DFT results

[r2SCAN] RhRb2F6 in P-3m1: crystal density = 4.45 g/cm³, energy above the convex hull of competing phases = -95 meV atom⁻¹, cohesive energy = 3.82 eV atom⁻¹
[HSE06] Li2Ga2O7B2 in C2/c: theoretical direct gap Eg^dir = 5.95 eV, crystal density = 3.04 g/cm³, energy above the convex hull of competing phases = 11 meV atom⁻¹
[r²SCAN+rVV10] MoTiP2 in P-6m2: crystal density = 5.82 g/cm³, cohesive energy = 5.47 eV atom⁻¹, N(EF) = 0.15 per eV per atom
[r2SCAN] AlBO3 in Pbca: cell volume per atom = 7.7 Å3/atom [experimental value: AlBO3 (R-3c): volume = 7.91 Å³/atom (diffraction)]
[r2SCAN] Co2Ni3MgO8 in R-3m: cell volume per atom = 9.7 Å3/atom
[r²SCANh] Li3SbS4 in I-42m: ΔHf = -1.01 eV atom⁻¹
[r²SCAN+U+rVV10] LiV2F6 in P42/mnm: cell volume per atom = 11.1 Å3/atom
[r²SCAN+U+rVV10] FeMg2Tl4Cl11 in Amm2: cell volume per atom = 26.7 Å3/atom
[HSE06] Zr3N3SF in R-3m: theoretical direct gap Eg^dir = 2.65 eV
[RPBE] SrNa4SI4 in Pmmn, compare: mixture: DFT-RPBE band gap energy Eg = 3.19 eV
[r2SCAN] AlCo2Y2 in Immm, spin polarisation off: ΔHf = -0.23 eV atom⁻¹
[r2SCAN] Cd2P3Cl in C2/c: magnetic moment per atom = 0.00 μ_B/atom
[r²SCAN+U] Fe2Rb3Cs4F11 in I4/mmm: cell volume per atom = 20.7 Å3/atom
[r2SCAN] Li2CuP in P63/mmc: crystal density = 3.37 g/cm³, energy above the convex hull of competing phases = -56 meV atom⁻¹, cohesive energy = 3.24 eV atom⁻¹, N(EF) = 0.09 per eV per atom
[LDA] GaNi8Nb in P4/m: cell volume per atom = 10.9 Å3/atom
[diffusion Monte Carlo on cohesion (with LDA's fixed nodes, against r²SCAN+rVV10)] Br (elemental bromine) in Cmce: DMC correction to the cohesive energy = -0.13 eV atom⁻¹